Calculated properties

With DFT (PBEsol), we obtain for orthorhombic La₃Al₂Ga₂ (space group No. 71) a V/N of 26.0 A^3/atom.
Calculations on trigonal Ta₂MoCo₉ (space group No. 164) with DFT (PBEsol) yield a V/N of 11.4 A^3/atom.
Calculations on tetragonal La₄AgIn (space group No. 123) with r2SCAN meta-GGA yield a V/N of 31.5 A^3/atom.
With DFT-LDA, we obtain for tetragonal KRbLi₂Te₂ (space group No. 99) a V/N of 28.6 A^3/atom.
Calculations on InAlBSb3 (space group Imm2) with DFT (PBEsol) yield a V/N of 26.7 A^3/atom.
With rVV10, we obtain for monoclinic HfTiSnS₆ (space group No. 8) a V/N of 22.3 A^3/atom.
Calculations on perovskite YFeO₃ with DFT (PBEsol) yield a V/N of 10.5 A^3/atom. In experiments on it, the volume is 11.19 Å³/atom (diffraction).
With DFT (PBEsol), we obtain for Mo2CrPdN (space group P4/mmm) a V/N of 12.6 A^3/atom.
Calculations on orthorhombic CaMg₅Cu₂ (space group No. 71) with r2SCAN meta-GGA yield a V/N of 21.6 A^3/atom.
With PET-OMat-S (machine-learned potential), we obtain for rhombohedral HfTi₆Sn₄ (space group No. 166) a V/N of 19.3 A^3/atom.
Calculations on orthorhombic Zr₄Ru₃Rh (space group No. 38) with HSE06 hybrid DFT yield a V/N of 17.5 A^3/atom.
Calculations on hexagonal BaAgBi (space group No. 187) with r2SCAN meta-GGA yield a V/N of 33.9 A^3/atom. Experiment gives BaAgBi (P63/mmc) a volume of 32.17 Å³/atom (293 K, diffraction).
With PET-OMAD-S+D3(BJ) (machine-learned potential), we obtain for monoclinic Ba₈Pd₄TeS₃ (space group No. 12) a V/N of 31.8 A^3/atom.
Calculations on trigonal GeSeO (space group No. 144) with OFR2 yield a V/N of 20.6 A^3/atom.
Calculations on Pd4CdGa (space group P1) with HSE06 hybrid DFT yield a V/N of 15.8 A^3/atom.
With HISS, we obtain for monoclinic Si₄CGe₃ (space group No. 8) a V/N of 17.9 A^3/atom.